First-principles data

WMoO$_{6}$ (Pm, no. 6), -2% biaxial strain parallel to (001)
functional: rev-vdW-DF2
mean in-plane stress, positive in tension: -6.672 GPa

luzonite-type InGa$_{3}$As$_{4}$, -2.4% biaxial strain parallel to (001)
functional: HSE06+D3(BJ)-ATM
theoretical smallest direct gap: 1.051 eV
observed: In0.25Ga0.75As (alloy, F-43m): band gap = 1.18 eV (film, strained on GaAs, optical measurement)

Ta$_{2}$O$_{5}$ (Cmmm, no. 65), +2.25% biaxial strain parallel to (001)
functional: PBE
volume: 15 Å³/atom
observed: unstrained Ta2O5 (Pmmm): volume = 12.73 Å³/atom (diffraction)

TlGa$_{3}$AlP$_{5}$ (R3m, no. 160)
functional: PBEsol
volume: 21 Å³/atom